DFT results

formula & space group & system & experiment & functional & remark & result \\
\hline
Al2Se2Te & #160 & constrained to the Ga2Se2Te lattice & - & DFT (LDA) & - & DOS within ~0.2 eV of E_F 0.208 states/eV per atom \\
ZrTi3Si3Ge & #6 & +0.75% isotropic strain within the (010) plane & - & PW91 & - & DOS within ~0.2 eV of E_F 0.313 states/eV per atom \\
cubic SRO & - & - & SrRuO3 (Pnma): ordered moment = 1.4 μB (for Ru, neutron powder diffraction) & DFT-PBE & - & DOS within ~0.2 eV of E_F 0.548 states/eV per atom; spin polarization P close to the Fermi level 5.58 %; maximum spin magnetic moment on a single atom 1.009 μB \\
PtNiGeSi & Pmc21 & +0.5% biaxial strain in the (001) plane & - & vdW-DF-C09 & - & DOS within ~0.2 eV of E_F 0.260 states/eV per atom \\
YVO3 & #74 & under uniaxial strain of +2% in the [010] direction, other dimensions fixed & unstrained YVO3 (low-temperature perovskite phase (below 75 K), Pnma): ordered moment = 1.72 μB (single crystal, for V, neutron diffraction magnetic refinement) & DFT-PBEsol & - & DOS within ~0.2 eV of E_F 0.530 states/eV per atom; spin polarization P close to the Fermi level 99.43 %; maximum spin magnetic moment on a single atom 1.772 μB; strain energy per atom 3.235 meV per atom; uniaxial stress (+ tensile, − compressive) 5.061 GPa \\
HfAuGa & P-6m2 & +4.5% biaxial strain in the (0001) plane, other dimensions held & - & revPBE & - & DOS within ~0.2 eV of E_F 0.490 states/eV per atom \\
Sn4SiGe5 & Imm2 & -1.5% biaxial strain in the (001) plane & - & DFT (LDA) & - & DOS within ~0.2 eV of E_F 0.055 states/eV per atom; strain energy per atom 3.996 meV per atom; mean in-plane normal stress in the tension-positive convention -1.677 GPa \\
ZrSSe & #187 & - & - & r2SCAN+rVV10 & doubtful & DOS within ~0.2 eV of E_F 0.134 states/eV per atom \\
TaMo3N4 & R-3m & at 3 GPa & - & DFT-PBEsol & - & DOS within ~0.2 eV of E_F 0.651 states/eV per atom \\
PdNiGeSi & Pm & +3% biaxial strain in the (001) plane & - & DFT (r2SCAN) & - & DOS within ~0.2 eV of E_F 0.243 states/eV per atom \\
NbWAl6 & #65 & - & - & WC & - & DOS within ~0.2 eV of E_F 0.386 states/eV per atom \\
MgIn3 & #221 & - & - & r2SCAN+D3(BJ) & - & DOS within ~0.2 eV of E_F 0.350 states/eV per atom \\
AgAu3Se2 & #166 & - & - & PBE+SOC & - & DOS within ~0.2 eV of E_F 0.455 states/eV per atom \\
NbW2Ge3Si3 & #107 & +1% isotropic strain within the (100) plane & - & DFT-PBEsol & - & DOS within ~0.2 eV of E_F 0.254 states/eV per atom; mean in-plane normal stress in the tension-positive convention 3.391 GPa \\
CuGaSTe & #6 & - & - & DFT-PBEsol & - & DOS within ~0.2 eV of E_F 0.688 states/eV per atom \\
CoRu & #129 & - & - & DFT (r2SCAN) & - & DOS within ~0.2 eV of E_F 1.099 states/eV per atom; average electron speed at the Fermi level 3.914 10⁵ m/s; spin polarization P close to the Fermi level -27.18 %; maximum spin magnetic moment on a single atom 1.884 μB \\